Simulation summary

formula  space group  system  lab value  functional  remark  highest zone-center phonon [cm-1]
Ba2MgInZn2Ga4  C222  -1% biaxial strain in the (001) plane  -  DFT-PBEsol  without LO-TO splitting  247
La₂Y₂PSbBi₂  P2/m  ε_biax = +2.4% in the (100) plane  -  DFT (r2SCAN)  without LO-TO splitting  207
ScZrW4  F-43m  -0.75% biaxial strain in the (111) plane  -  DFT-PBEsol  without LO-TO splitting  267
Au₅Ag  Cmmm  +1% uniaxial strain parallel to [010]  -  EAM (force field)  without LO-TO splitting  143
Pb₂Si₃C₃  Pm  -  -  hybrid DFT (HSE06)  without LO-TO splitting  978
GeS2  I-42d  +3% biaxial strain in the (001) plane, other dimensions held  -  DFT (r2SCAN)  without LO-TO splitting  394
BaSrBi₂O₂Te₃  Cm  using the BaSrBi₂O₂Se₃ cell parameters  -  hybrid DFT (HSE06)  without LO-TO splitting  528
Zn₃AsBr₃  Pm  -  -  DFT-PBEsol  without LO-TO splitting  297
BeHg₃S₄  I4̄2m  ε_biax = -1% in the (001) plane  -  hybrid DFT (HSE06)  without LO-TO splitting  503
LaAuZnAs₂  P3m1  -  -  hybrid DFT (HSE06)  without LO-TO splitting  186
SrAu₂Al  R3̄m  -  -  PET-MAD-S 1.6 (machine-learned potential)  without LO-TO splitting  264
YWN₃  Ama2  -  -  DFT-PBEsol  without LO-TO splitting  937
BAl2N3  Cc  +2% biaxial strain in the (100) plane, other dimensions held  -  DFT-PBEsol  without LO-TO splitting  824
CoAuCu  P3m1  (112̄0) biaxial strain, ε∥ = +3%, ε⊥ = 0  -  DFT-PBEsol  without LO-TO splitting  216
Mg₂Cd₄S₃Se₃  Cm  -  -  hybrid DFT (HSE06)  without LO-TO splitting  294
Ga₃In₂As₄Sb  Cm  -  -  DFT (r2SCAN)  without LO-TO splitting  252
NaLiRaSnSe₄  I4̄  uniaxial ε_[001] = +3.6%, ε⊥ = 0  -  DFT (r2SCAN)  without LO-TO splitting  303
RbNa2H3  Immm  -  -  DFT-PBEsol  without LO-TO splitting  893
Ba₂SeTe  R3̄m  using the Pb₂SeTe cell parameters  -  DFT-PBEsol  without LO-TO splitting  154
CoCuIn₂  Imm2  -  -  DFT-PBEsol  without LO-TO splitting  276
Cd₂Hg₃Te₅  R3m  ε_biax = -2% in the (0001) plane  -  Stillinger-Weber (force field)  without LO-TO splitting  201
alpha-tungsten diphosphide  -  ε_biax = -1.5% in the (100) plane  unstrained WP2 (C2/m): highest zone-centre phonon = 508 cm⁻¹ (single crystal, Raman scattering)  DFT-PBEsol  without LO-TO splitting  490
LuLi2GaS4  I-4  -  -  DFT-PBEsol  without LO-TO splitting  365
gallium antimonate  P2₁/c  -  -  MACE-MPA-0 (machine-learned potential)  without LO-TO splitting  762